Computed values

According to PBEsol, PbGe$_{5}$ (space group C2/m) (+1.5% uniaxial strain along [100]) has a volume of 25.8 Å3/atom. In experiments on NaAu2 (Fd-3m), the volume is 20.16 Å³/atom (diffraction). At the PBE level, NaAu2 (space group Fd-3m) shows a volume of 21.2 Å3/atom. At the PBEsol level, Y3AlO6 (space group R3) shows a unit-cell parameter a of 5.520 Å, a cell length c of 14.17 Å, a calculated density of 5.191 g/cm3, an average distance from each atom to its closest neighbor of 2.031 Å, a minimum distance from O to its nearest neighbors of 1.938 Å and a longest O–neighbour distance in the first coordination sphere of 2.359 Å. At the HSE03 level, a nanosheet of lead selenide (on the lattice of SnSe) shows a CBM depth below vacuum of 2.89 eV. At the PBE level, HgBeS$_{2}$ (space group P4/mmm) shows an average DOS within approximately ±0.2 eV of the Fermi level of 0.232 states/eV per atom and a Fermi velocity averaged over the Fermi surface of 6.777 10⁵ m/s. At the PET-MAD-S 1.6 (machine-learned potential) level, Zr3Ge3N8 (space group C2) shows a volume of 12.6 Å3/atom. In the lab, unstrained SrO (phase not stated) shows a band gap of 5.7 eV (indirect, approximate). According to GW (G0W0@PBE), strontium oxide (space group Fm$\bar{3}$m) (on the lattice of BaO) has a calculated bandgap energy of 3.65 eV. Experimentally, FeNi3 (Pm-3m) has a saturation moment per atom of 1.183 μB (magnetic induction). At the LAK level, FeNi$_{3}$ (space group R$\bar{3}$m) shows a net spin moment of 1.25 Bohr magnetons per atom. At the HSE06 level, a nanosheet of ordered MnCl$_{1.5}$Br$_{1.5}$ shows a largest local magnetic moment (spin contribution) of 4.069 μB. At the PBE level, ordered Ga$_{0.5}$Al$_{0.5}$N (space group Cm) (-1% biaxial strain in the (010) plane) shows a calculated E$_{g}$ (direct) of 2.837 eV. As measured, unstrained YNbO4 (C2/c) has a density of 5.52 g/cm³. At the PBEsol level, YNbO4 (space group P21/c) (-0.5% biaxial strain in the (100) plane) shows a unit-cell parameter a of 5.831 Å, a lattice parameter b of 4.930 Å, a cell length c of 5.735 Å, a calculated density of 5.283 g/cm3, an average distance from each atom to its closest neighbor of 2.002 Å and a minimum distance from Nb to its nearest neighbors of 1.936 Å. According to PBE, GaScO$_{3}$ (space group C2/m) has a conduction-band effective mass of 1.15 m0. According to PBEsol, GaMnPt$_{2}$ (space group Fm$\bar{3}$m) (on the lattice of Co2MnGa) has a largest local magnetic moment (spin contribution) of 3.137 μB. At the PBE level, Sn$_{4}$S$_{5}$SeTe$_{2}$ (space group Cm) (+4.5% biaxial strain in the (010) plane, other dimensions held) shows a ΔE vs. the undeformed cell of 16.33 meV per atom and an average in-plane normal stress (+ tensile, − compressive) of 1.669 GPa. According to PBE+D3(BJ), BiSbS$_{3}$ (space group P2$_{1}$/m) has a calculated bandgap energy of 0.49 eV. According to vdW-DF2, cubic double perovskite barium bismuthate (remark: doubtful) has an enthalpy of formation of -2.04 eV per atom.